With PBE+D3, we obtain for delafossite AgInO₂ (+3.6% equibiaxial strain in (0001)) (remark: doubtful: the gap is so narrow that the bands may be inverted) an electron effective mass m* of 0.31 m_0. With r2SCAN meta-GGA, we obtain for cubic double perovskite Pb₂MgWO₆ a hole eff. mass (directional harmonic avg.) of 0.489 m_0. With PET-OMAD-S (machine-learned potential), we obtain for hcp Li [P6₃/mmc] an elastic stiffness coefficient c44 of 4.72 GPa, a Poisson's ratio ν_H in the Hill approximation of 0.344, a longitudinal wave velocity of the polycrystalline aggregate of 5.756 km/s, a transverse sound velocity v_t of the polycrystalline aggregate of 2.809 km/s and a Debye characteristic temperature from elastic data of 344.7 K. Experimentally, it has a Debye temperature of 355 K (hcp, calorimetric, low-temperature limit). Experimentally, Li (Im-3m) has a Poisson's ratio of 0.35 (298 K, Hill average of elastic constants measured by nanoindentation) and a longitudinal speed of sound of 5.27 km/s (polycrystal, 295 K, ultrasonic pulse-echo). Experimentally, Li (β (bcc, A2), Im-3m) has a transverse speed of sound of 2820 m/s, or 2.82 km/s. With DFT (PBEsol), we obtain for B2 CoAl [Pm3̄m] (uniaxially strained by +0.75% along [110]) a lowest zone-centre optic mode frequency (negative when imaginary) of 331.8 cm⁻¹, an e-ph coupling constant of 0.064 and an electronic MFP λ_e (T = 300 K) of 62.97 nm. Calculations on delafossite ScCuO2 [R-3m] (+1% biaxial strain in the (10-10) plane) with DFT (PBEsol) yield a lowest zone-centre optic mode frequency (negative when imaginary) of 133.7 cm⁻¹ and a basal-plane (⊥ c) lattice thermal conductivity at T = 300 K of 15.92 W/mK. Calculations on zinc blende BP [F4̄3m] with GW (G₀W₀@PBE) yield a calculated minimum direct energy gap of 4.342 eV. As measured, BP (F-43m) has a smallest direct gap of 4.25 eV (film, photo- and electroreflectance). With DFT (PBEsol), we obtain for L12 Ni3Ge [Pm-3m] (remark: doubtful) a D(E) averaged from about 0.2 eV below to about 0.2 eV above E_F of 0.476 states/eV per atom. Calculations on D022 TiAl₃ (uniaxially strained by -0.8% along [001]) with r2SCAN meta-GGA yield a D(E) averaged from about 0.2 eV below to about 0.2 eV above E_F of 0.415 states/eV per atom, a mean Fermi velocity ⟨v_F⟩ of 4.877 10⁵ m/s, a ħω_p (directional average) of 4.390 eV, an in-plane Drude plasma frequency of 4.522 eV, an intraband plasma frequency ω_p (E ∥ c) of 4.114 eV and a (ρλ)_avg over directions of 14.24 10⁻¹⁶ Ω m².